{"compound": "C₆H₂B₂Cl₂Se₄", "space_group": "P1̄, triclinic", "method": "HSE06+D3(BJ)", "calculated band gap [eV]": 3.9}
{"compound": "Ge₂N₂O", "space_group": "Cmc2₁, orthorhombic", "method": "PBE0@PBE", "calculated band gap [eV]": 5.0}
{"compound": "Nb₃AlN₂", "space_group": "P6₃/mmc, hexagonal", "system": "-3% biaxial strain parallel to (0001), zero out-of-plane strain", "method": "PBEsol", "calculated band gap [eV]": 0.0}
{"compound": "Y4CoCuS2", "space_group": "Amm2", "system": "+1.5% biaxial strain in the (001) plane", "method": "r2SCAN", "calculated band gap [eV]": 0.0}
{"compound": "LiNCO", "space_group": "R3m, rhombohedral", "method": "PBEsol", "calculated band gap [eV]": 4.7}
{"compound": "RbSmO₂", "space_group": "R3̄m, rhombohedral", "system": "-0.75% uniaxial strain parallel to [0001]", "method": "PBEsol", "calculated band gap [eV]": 0.0}
{"compound": "Sr2NiPdS4", "space_group": "C2/m", "system": "on the lattice of Sr2NiPdSe4", "method": "evGW@r2SCAN", "calculated band gap [eV]": 1.4}
{"compound": "Mg2STe", "space_group": "I-42d", "method": "PBEsol", "calculated band gap [eV]": 2.4}
{"compound": "Lu₆PdIn₂", "space_group": "P6̄2m, hexagonal", "system": "constrained to the Y₆PdIn₂ lattice", "method": "WC", "calculated band gap [eV]": 0.0}
{"compound": "Ga₅Al₃P₈", "space_group": "Amm2, orthorhombic", "method": "DD-PBE0", "calculated band gap [eV]": 2.1}
{"compound": "Ba₂ScTaO₆", "space_group": "Pmm2, orthorhombic", "method": "LDA", "calculated band gap [eV]": 1.4, "experiment": "Ba2ScTaO6 (Fm-3m): band gap 4.66 eV (powder, diffuse reflectance)"}
{"compound": "V₉O₁₇", "space_group": "P1̄, triclinic", "system": "+0.75% biaxial strain parallel to (001)", "method": "PBEsol", "calculated band gap [eV]": 0.0}
{"compound": "KCN5O2", "space_group": "P21/c", "method": "HSE12", "calculated band gap [eV]": 4.7}
{"compound": "In₅AlP₅As", "space_group": "P3m1, trigonal", "system": "constrained to the Ga₅AlP₅As lattice", "method": "SCAN", "calculated band gap [eV]": 1.0}
{"compound": "C₁₁H₂₄Cl₆Al₂Te₂", "space_group": "P1̄, triclinic", "method": "LC-ωPBE", "calculated band gap [eV]": 10.5}
{"compound": "Cr₂Pd₃Pt₅", "space_group": "Pm, monoclinic", "system": "without spin polarization", "method": "HSE12s", "calculated band gap [eV]": 0.0}
{"compound": "KCrF6", "space_group": "R-3", "system": "spins 120° spiral", "method": "HSE06", "calculated band gap [eV]": 2.9}
{"compound": "Hf5Os4Co", "space_group": "P4/mmm", "system": "-1.5% biaxial strain in the (001) plane", "method": "HSEsol", "calculated band gap [eV]": 0.0}
{"compound": "Ga2Bi2Se5", "space_group": "P-3m1", "method": "HSEsol", "calculated band gap [eV]": 0.0}
{"compound": "Cd2HgZn2Te5", "space_group": "I-4m2", "system": "on the lattice of Mg2HgZn2Te5", "method": "HSE06", "calculated band gap [eV]": 1.5}
{"compound": "Lu₅BiTe₄", "space_group": "Immm, orthorhombic", "method": "optB88-vdW", "calculated band gap [eV]": 0.0}
{"compound": "Sn₂As₃O₁₀", "space_group": "Cm, monoclinic", "system": "constrained to the Sn₂P₃O₁₀ lattice", "method": "HSE06", "calculated band gap [eV]": 0.0}
{"compound": "Fe₃CoNi₄", "space_group": "P4/mmm, tetragonal", "method": "SCAN", "calculated band gap [eV]": 0.0}
{"compound": "CuInTe₂", "space_group": "Pmn2₁, orthorhombic", "method": "B1WC", "calculated band gap [eV]": 0.4, "experiment": "CuInTe2 (chalcopyrite, I-42d): band gap 0.95 eV (298 K)"}